{"formula": "trigonal ordered Sn0.5Ge0.5", "sg": "P-3m1, #164", "case": "(10-10) facet, 11.1 Å layer with hydrogen surface passivation", "xc": "r²SCAN", "theoretical band-gap energy [eV]": 0.00}
{"formula": "Zr2InC MAX phase", "case": "Zr_i^0, cell size N_atoms = 32", "xc": "PBEsol", "electronic DOS in a window of about ±0.4 eV centered on the Fermi energy [states/eV per atom]": 0.432}
{"formula": "orthorhombic Ga2AlPAs2", "sg": "Imm2, #44", "case": "(010) facet, thickness t = 11.9 Å", "xc": "r²SCAN", "remark": "doubtful: it includes the strain energy of another functional's geometry", "surface formation energy [J m⁻²]": 0.71}
{"formula": "orthorhombic In2AlP2Sb", "sg": "Imm2, #44", "case": "(010) facet, thickness t = 6.4 Å", "xc": "r²SCAN", "ionization potential (IP) [eV]": 4.77}
{"formula": "trigonal SrCdSnH2", "sg": "P3m1, #156", "case": "(11-20) facet, thickness t = 9.5 Å", "xc": "PBEsol", "theoretical direct gap Eg,dir [eV]": 0.645}
{"formula": "monoclinic ordered GaP0.2As0.8", "sg": "Cm, #8", "case": "Si_As (site 1 of 4), sublattice concentration 1/20", "xc": "r²SCAN", "unit-cell edge length a [Å]": 13.17, "lattice constant b [Å]": 3.975, "c lattice constant [Å]": 9.723, "avg. dopant–NN distance (4 neighbors) [Å]": 2.377, "ΔV/V (per-atom volumes) [%]": -0.146}
{"formula": "BaSrTiHfO6", "sg": "I-4", "xc": "RPBE", "remark": "doubtful: it includes the strain energy of another functional's geometry", "excess enthalpy over a mechanical mixture of I4/m Sr2TiHfO6 and I4/m Ba2TiHfO6 [meV atom⁻¹]": 8.848}
{"formula": "CdSe", "case": "(10-10) film, about 11 Å thick, with Te for the outermost Se", "xc": "PBEsol", "average nearest-neighbour interatomic distance [Å]": 2.640, "thickness d from the bottommost to the topmost atom [Å]": 9.894, "separation between a replacement atom and the closest atom in the rest of the thin film [Å]": 2.694}
{"formula": "tetragonal AgAuCu2In8", "sg": "P422, #89", "xc": "SevenNet-0 (machine-learned potential)", "formation energy from the elements [eV atom⁻¹]": -0.04}
{"formula": "rhombohedral Sb2Se2Te", "sg": "R-3m, #166", "case": "with +3% equibiaxial strain parallel to (0001) in the ordered crystal's frame", "xc": "PBE+D3(BJ)", "theoretical energy separation between the highest filled and lowest empty states [eV]": 0.119}
{"formula": "Nb4AsP3", "sg": "C2", "case": "Si substituting for P (site 1 of 2), 16.7% Si", "xc": "r²SCAN", "remark": "doubtful: the average over energy may be far from the value at the Fermi level itself, and can even change the other way", "electronic DOS in a window of about ±0.4 eV centered on the Fermi energy [states/eV per atom]": 0.341}
{"formula": "monoclinic ordered In0.5Ga0.5Se", "sg": "Pm, #6", "case": "2D form, N = 2 layers", "xc": "rVV10", "ionization potential (IP) [eV]": 5.66}
{"formula": "GeSSe", "case": "V_Se^0 in a sheet, cell size N_atoms = 36", "xc": "PBE+D3(BJ)", "remark": "doubtful", "WF [eV]": 5.11}
{"formula": "trigonal LiAuSn2", "sg": "P-3m1, #164", "xc": "r²SCAN", "electronic DOS in a window of about ±0.2 eV centered on the Fermi energy [states/eV per atom]": 0.334, "mean Fermi speed [10⁵ m/s]": 10.41}
{"formula": "NiSbS", "sg": "P213", "case": "neutral Sb-on-S antisite, 24-atom cell, from the pure elements", "xc": "r²SCAN", "formation enthalpy [eV]": 1.19}
{"formula": "hexagonal ThRhGa", "sg": "P-62m, #189", "measured": "a = 7.214, c = 4.044 Å (Fe2P type)", "xc": "r²SCAN", "unit-cell edge length a [Å]": 7.182, "c lattice constant [Å]": 4.093, "D_calc [g cm⁻³]": 11.03, "average nearest-neighbour interatomic distance [Å]": 2.794, "smallest interatomic separation [Å]": 2.644}
{"formula": "monoclinic BiSbTe3", "sg": "C2/m, #12", "xc": "PBEsol+D3", "remark": "doubtful: the gap is so narrow that the bands may be crossed or inverted", "theoretical band-gap energy [eV]": 0.10}
{"formula": "monoclinic InCu7O4", "sg": "C2/m, #12", "case": "In_Cu^0 (site 3 of 4), cell size N_atoms = 24", "xc": "PBE", "average outward displacement of the defect's nearest neighbors [Å]": 0.509, "greatest distance moved by any host atom [Å]": 0.529}
{"formula": "monoclinic TiSnSe4", "sg": "P2/m, #10", "case": "2D form, N = 2 layers", "xc": "r²SCAN+rVV10", "theoretical band-gap energy [eV]": 0.00}
{"formula": "magnesium monosulfide", "case": "(001)-oriented slab, thickness ≈ 10 Å, Mn substituted for the outermost Mg", "xc": "PBE", "WF [eV]": 4.09}
{"formula": "rhombohedral Mg2TiGeO6", "sg": "R3, #146", "xc": "PBEsol", "reciprocal of the direction-averaged inverse hole effective mass [mₑ]": 1.583, "GH [GPa]": 90.06, "Young's modulus E in the Hill approximation [GPa]": 230.8, "highest Γ-point phonon frequency of the simulation cell [cm⁻¹]": 693.8, "excess enthalpy over a mechanical mixture of R-3 MgGeO3 and R-3 MgTiO3 [meV atom⁻¹]": 25.17, "Poisson's ratio (Voigt–Reuss–Hill average)": 0.281}
{"formula": "B20 RuGe", "case": "(001) facet, thickness t = 7.2 Å", "xc": "PBE", "WF [eV]": 4.61}
{"formula": "In", "sg": "Im-3m", "case": "(001) surface, 9.3 Å film", "measured": "bulk In (I4/mmm): band gap = 0 eV (a metal, no gap)", "xc": "LDA", "theoretical band-gap energy [eV]": 0.00}
{"formula": "rhombohedral ordered PdSbTe0.25Se0.75", "sg": "R3, #146", "xc": "PET-MAD-S 1.6 (machine-learned potential)", "GH [GPa]": 29.91, "Young's modulus E in the Hill approximation [GPa]": 79.63, "highest Γ-point phonon frequency of the simulation cell [cm⁻¹]": 192.4, "excess enthalpy over a mechanical mixture of P213 PdSbSe and P213 PdSbTe [meV atom⁻¹]": 8.924, "Poisson's ratio (Voigt–Reuss–Hill average)": 0.331, "longitudinal sound velocity vl (polycrystalline) [km s⁻¹]": 3.878}
{"formula": "trigonal ordered Mg0.25Cd0.25Zn0.5O", "sg": "P3m1, #156", "case": "Ni_Zn (site 1 of 2), sublattice concentration 1/8", "xc": "AM05", "net spin magnetization integrated over the cell [μ_B]": 2.062, "maximum spin magnetic moment on a single atom [μ_B]": 1.575}
{"formula": "tetragonal tantalum monoarsenide", "sg": "I41md, #109", "measured": "a = 3.437, c = 11.656 Å (NbAs type)", "xc": "PBEsol", "unit-cell edge length a [Å]": 3.427, "c lattice constant [Å]": 11.65}
{"formula": "In2AlGaSb4", "sg": "I-4", "xc": "r²SCAN", "remark": "doubtful: it includes the strain energy of another functional's geometry", "formation energy from the elements [eV atom⁻¹]": -0.25}
{"formula": "Th3Al2", "sg": "P4/mbm", "case": "Sr substituting for Th (14-fold site), 1 in 18", "xc": "PBEsol", "remark": "doubtful: the cell's symmetry or starting geometry may have kept it from a lower structure", "energy of substitution [eV]": 0.83}
{"formula": "tetragonal VCo3", "sg": "I4/mmm, #139", "case": "(100) facet, thickness t = 6.9 Å", "xc": "rev-vdW-DF2", "remark": "doubtful", "electronic DOS in a window of about ±0.2 eV centered on the Fermi energy [states/eV per atom]": 1.349, "spin polarisation in the vicinity of the Fermi level [%]": -35.22, "maximum spin magnetic moment on a single atom [μ_B]": 1.489}
{"formula": "rhombohedral ordered AlP0.5As0.5", "sg": "R3m, #160", "xc": "r²SCAN", "theoretical direct gap Eg,dir [eV]": 2.610}
{"formula": "trigonal tellurium", "case": "(10-11) facet, thickness t = 15.8 Å", "xc": "rSCAN", "remark": "doubtful: it includes the strain energy of another functional's geometry", "surface formation energy [J m⁻²]": 0.31}
{"formula": "cubic Cs2MoTlF6", "sg": "Fm-3m, #225", "case": "(110) facet, thickness t = 13.5 Å", "xc": "LDA", "maximum spin magnetic moment on a single atom [μ_B]": 2.473}